At the PBEsol level, a (010)-oriented surface of orthorhombic Hg₂ZnSTe₂ (Imm2) (8.8 Å film) shows an ionization potential of 4.87 eV.
Measurements on YTaO4 (P2/c) find an optical gap of 5.1 eV (at an unstated temperature, from absorption and luminescence, on a powder). According to PBE, M'-yttrium tantalate has a calculated max. energy gap near EF of 4.059 eV and a calculated energy of the lowest unoccupied state relative to the highest occupied state of 4.059 eV.
In the lab, HfO2 (phase not stated) shows a formation enthalpy of -271.5 kcal/mol, or -3.924 eV/atom (298 K). According to LDA, tetragonal hafnia has a formation energy from the elements of -3.87 eV/atom.
At the r2SCAN level, neutral vanadium on the Hf site (site 2 of 2) in monoclinic Hf₂TiVO₈ (Pm) (24-atom cell, from the pure elements) (remark: doubtful: it includes the strain energy of another functional's geometry) shows a ΔEf of 3.89 eV.